crystal; space group; system; measured; theory; atomic volume [Å³/atom]
monoclinic VNaO2; C2/m, monoclinic; (001) plane strained biaxially by -0.5%; -; DFT-PBEsol; 9.9
Hf2AgCd; P4mm; -1.5% biaxial strain in the (001) plane; -; DFT-PBEsol; 19.7
monoclinic TiWZr2Si4; Pm, monoclinic; -1.6% [100] uniaxial strain; -; DFT (LDA); 15.2
monoclinic PtPdSi2; P2_1/m, monoclinic; -; -; PET-OMat-S (machine-learned potential); 15.2
rhombohedral InSc4N5; R-3m, rhombohedral; (0001) plane strained biaxially by +0.8%; -; DFT-PBE; 12.0
trigonal Al2GaN3; P-3m1, trigonal; (0001) plane strained biaxially by -1.2%; -; SevenNet-l3i5 (machine-learned potential); 8.7
rutile tungsten dioxide; P4_2/mnm, tetragonal; (001) plane strained biaxially by +2.4%; unstrained WO2 (P21/c): volume = 11.09 Å³/atom (diffraction); PET-OMAD-S (machine-learned potential); 11.4
hexagonal Sb4GeTe7; P-3m1, trigonal; -; -; rev-vdW-DF2; 31.7
Lu2Co3Si5; Ibam; -; -; revPBE; 14.6
tetragonal cesium lead iodide dibromide; P4/mmm, tetragonal; -; -; DFT (r2SCAN); 45.0
trigonal Mn2LiNa13O9; P3, trigonal; -; -; PBE+U; 14.5
cubic VZr3C4; Pm-3m, cubic; (110) plane strained biaxially by -1%; -; PET-OMat-S (machine-learned potential); 11.9
Mg4As2S; P3m1; -; -; DFT (LDA); 26.5
tetragonal NiPt2Ti3Ge3; I-4m2, tetragonal; (001) plane strained biaxially by +2.4%; -; PET-OMat-S (machine-learned potential); 17.4
orthorhombic Ti2VHfO8; Cmmm, orthorhombic; -; -; DFT-PBEsol; 10.8
rhombohedral ReSSe; R3m, rhombohedral; -; -; PBE+D3(BJ); 17.8
cubic LiK3O2; Pn-3m, cubic; pressure: 8 GPa; -; DFT (r2SCAN); 16.5
monoclinic CGeSi10; Cm, monoclinic; -; -; GFN1-xTB (tight binding); 20.2
trigonal Sn4AuPd6Ag; P-3m1, trigonal; -; -; DFT (r2SCAN); 17.3
Ti3SiO8; C2/m; +2% biaxial strain in the (001) plane; -; GFN1-xTB (tight binding); 9.1
orthorhombic NiPtCoFe; Pmmm, orthorhombic; (001) plane strained biaxially by +1.6%; -; PW91; 12.7
orthorhombic GaNi2Eu; Pnma, orthorhombic; -; -; PBE+U; 17.9
cubic SiPb; F-43m, cubic; -; -; DFT-PBEsol; 29.6
trigonal W4SSe7; P3m1, trigonal; +3.6% [1-100] uniaxial strain; -; PET-MAD-S 1.6+D3(BJ) (machine-learned potential); 20.9